r2SCAN meta-GGA predicts that Ge3Si5 [Cmm2] has a mean atomic volume of 21.0 A^3/atom.

DFT (PBEsol) predicts that ZrAs [Fm-3m] has a mean atomic volume of 19.8 A^3/atom. Experimentally, ZrAs (P63/mmc) has a volume of 20.16 Å³/atom (diffraction).

DFT (PBE) gives CoNiSn2 [No. 164] a mean atomic volume of 17.8 A^3/atom.

PET-OMat-S (machine-learned potential) predicts that ZrTaSiGe [Pmm2] (-1% biaxial strain in the (010) plane) has a mean atomic volume of 17.5 A^3/atom.

PET-OMAD-S (machine-learned potential) gives Ti4O5 [I4/m] a mean atomic volume of 9.8 A^3/atom.

vdW-DF-cx gives Mg2CdZn3O6 [No. 8] (-2.25% strain applied along the [001] axis) a mean atomic volume of 12.7 A^3/atom.

DFT (PBE) gives In3AlP4 [No. 25] a mean atomic volume of 24.9 A^3/atom.

PBE+D3(BJ) gives V2Se3Te [No. 156] a mean atomic volume of 20.0 A^3/atom.

DFT (PBE) gives CuGaAsCl [Cc] (-0.75% uniaxial strain along [010]) a mean atomic volume of 24.2 A^3/atom.

DFT (PBEsol) gives LiIrAu [No. 74] (-1.2% strain applied along the [100] axis) a mean atomic volume of 17.1 A^3/atom.

DFT-LDA predicts that NbPtS2Se2 [No. 12] has a mean atomic volume of 19.9 A^3/atom.

rigid-ion Morse (force field) gives FeAlO3 [R32] a mean atomic volume of 8.9 A^3/atom. Measurements on FeAlO3 (Pna21) find a volume of 9.82 Å³/atom (30 K, diffraction).

PET-OMat-S (machine-learned potential) predicts that Ga3AlN4 [No. 156] (+1.2% (10-10) biaxial strain) has a mean atomic volume of 11.7 A^3/atom.

SevenNet-0 (machine-learned potential) gives KScTi2O6 [No. 38] a mean atomic volume of 12.2 A^3/atom.

PW91 predicts that Rh [Fm-3m] has a mean atomic volume of 14.2 A^3/atom. As measured, Rh (Fm-3m) has a volume of 13.75 Å³/atom (diffraction).

vdW-DF-cx predicts that Cd2I3Cl [No. 166] (+1.6% (0001) biaxial strain) has a mean atomic volume of 34.2 A^3/atom.

DFT (PBEsol) predicts that Al2GaAs3 [No. 44] has a mean atomic volume of 22.9 A^3/atom.

r2SCAN meta-GGA predicts that Sc4IrCuZn2 [No. 166] has a mean atomic volume of 17.5 A^3/atom.

DFT (PBE) gives rock salt lanthanum monoantimonide [No. 225] (+1.5% (001) biaxial strain) a mean atomic volume of 36.0 A^3/atom. Measurements on unstrained LaSb (Fm-3m) find a volume of 34.35 Å³/atom (diffraction).

WC predicts that PdFe [Pm-3m] (remark: not the ground state) has a mean atomic volume of 13.7 A^3/atom.

DFT (PBEsol) gives BiFeTa2O8 [Cm] a mean atomic volume of 12.7 A^3/atom.

SevenNet-0 (machine-learned potential) gives Mn3CoCu2Al6 [P4/mmm] (at 5 GPa) a mean atomic volume of 12.4 A^3/atom.

DFT-LDA predicts that WMoGeSi3 [P4mm] has a mean atomic volume of 13.5 A^3/atom.

MACE-MPA-0 (machine-learned potential) predicts that Hf2GeSiO8 [No. 82] (at 3 GPa) has a mean atomic volume of 10.1 A^3/atom.